| formula | system | theory | calculated smallest direct gap [eV] | measured |
|---|---|---|---|---|
| corundum-type chromia | -0.5% biaxial strain in the (0001) plane | LAK | 2.878 | Cr2O3 (corundum, R-3c): smallest direct gap 3.2 eV (film, 300 K, UV-Vis-IR absorption) |